orthorhombic Nb₂CN (Imm2), (010)-plane biaxial strain: +3%; r2SCAN; DOS near EF (about ±0.2 eV): 0.548 states/eV per atom; mean Fermi speed: 3.339 10⁵ m/s; energy relative to the unstrained structure: 40.40 meV per atom; mean biaxial stress (tension positive): 18.11 GPa
HfSe₂, two-dimensional (2D) nanosheet; HSE06@PBE; electron affinity: 4.59 eV
trigonal SnSi₂CGe₂ (P3m1); PBEsol; single-crystal elastic constant C44: 50.58 GPa; νH: 0.236; Vickers hardness predicted by an empirical model: 8.688 GPa; polycrystalline longitudinal elastic wave velocity vl: 5.919 km s⁻¹; transverse acoustic velocity vT in polycrystalline form: 3.481 km s⁻¹; elastic Debye temperature θD: 427.8 K
orthorhombic GaAl₂N₃ (Immm); PBEsol; computed min. direct gap: 2.803 eV; vs observed: GaAl2N3 (alloy, P63mc): band gap = 4.87 eV (film, optical transmittance and reflectance)
orthorhombic TaSi₂ (Fddd); PBEsol; unit-cell parameter a: 4.764 Å; cell length b: 8.393 Å; c: 8.659 Å; ρ: 9.098 g/cm^3; mean distance to the closest neighbouring atom: 2.543 Å; min. NN distance for Ta: 2.602 Å; vs observed: TaSi2 (C40, P6222): density = 9140 kg/m³
GeSb2S4, sheet; PET-MAD-S 1.6 (machine-learned potential) (remark: doubtful: it includes the strain energy of another functional's geometry); heat of formation: -0.19 eV/atom
Li2TaNbO6 (Amm2); PBE (remark: doubtful); CBM effective mass: 2.68 m_e
orthorhombic SnHfO₄ (Cmmm); MACE-MPA-0 (machine-learned potential); V/N: 12.7 Å³/atom
wurtzite AlP (P6₃mc); PBE0@PBE; computed VBM–CBM gap: 3.34 eV; vs observed: AlP (phase not stated): band gap = 2.45 eV (approximate)
CuPt-ordered InAlP2 (R3m); PBE+D3; harmonic mean of the directional hole effective masses: 0.258 m_e
hexagonal CrN (P6₃/mmc); vdW-DF-cx (remark: doubtful); V/N: 8.0 Å³/atom; vs observed: CrN (Fm-3m): volume = 8.92 Å³/atom (diffraction)
tetragonal Fe₂Pt₃Ni₃ (P4mm), -2% strain applied along the [001] axis; PBEsol; V/N: 12.5 Å³/atom
hexagonal GaZn (P6̄m2), at the lattice parameters of CdZn; PBEsol; DOS near EF (about ±0.2 eV): 0.363 states/eV per atom
trigonal ZrTiVN₃ (P3m1), +0.8% strain applied along the [11̄00] axis; PBEsol; V/N: 9.9 Å³/atom
BiSbI₆, two-dimensional (2D) nanosheet, uniaxial Δa/a0 = -1%, with a the shortest lattice vector; r2SCAN; electron affinity: 3.97 eV
PtO₂, two-dimensional (2D) nanosheet, strained +1.6% along both in-plane axes; PW91; electron affinity: 5.69 eV
PbZnSSe (P3m1); vdW-DF2 (remark: doubtful: the gap is so narrow that the bands may be inverted); CBM effective mass: 0.12 m_e
HfSnSeS₃, two-dimensional (2D) nanosheet, uniaxial strain of +1.6% in the sheet plane, transverse to the shortest primitive vector, no Poisson relaxation; HSE06; electron affinity: 6.11 eV
trigonal SrZn₂Si₂ (P3̄m1); PBE; heat of formation: -0.07 eV/atom
monoclinic In₃AsSb₂ (Cm), ordered P1 structure with 50% unlike-atom pairs; PBE; ρ: 5.373 g/cm^3; mean distance to the closest neighbouring atom: 2.759 Å; unit-cell parameter a: 7.941 Å; cell length b: 13.76 Å; c: 7.955 Å; ∠(a, c) of the conventional cell: 109.4 °
orthorhombic Si₇C₉ (Pmm2), 1 GPa; r2SCAN+rVV10; unit-cell parameter a: 6.123 Å; cell length b: 6.339 Å; c: 5.331 Å; ρ: 2.446 g/cm^3; mean distance to the closest neighbouring atom: 1.683 Å; shortest center-to-vertex distance in the C coordination polyhedron: 1.505 Å
monoclinic RuCo₆Ni (Pm), -0.75% strain applied along the [001] axis; PBEsol; unit-cell parameter a: 4.321 Å; cell length b: 2.482 Å; c: 8.147 Å; ρ: 9.900 g/cm^3; mean distance to the closest neighbouring atom: 2.434 Å; shortest center-to-vertex distance in the Co coordination polyhedron: 2.414 Å
Nb4TaN5 (P-6m2), +2% uniaxial strain along [0001], other dimensions held; PBE; computed VBM–CBM gap: 0.00 eV
orthorhombic Nb₂O₅ (Pbam), (001)-plane biaxial strain: +0.75%; PBE; V/N: 18.2 Å³/atom; vs observed: unstrained Nb2O5 (C2/c): volume = 11.91 Å³/atom (diffraction)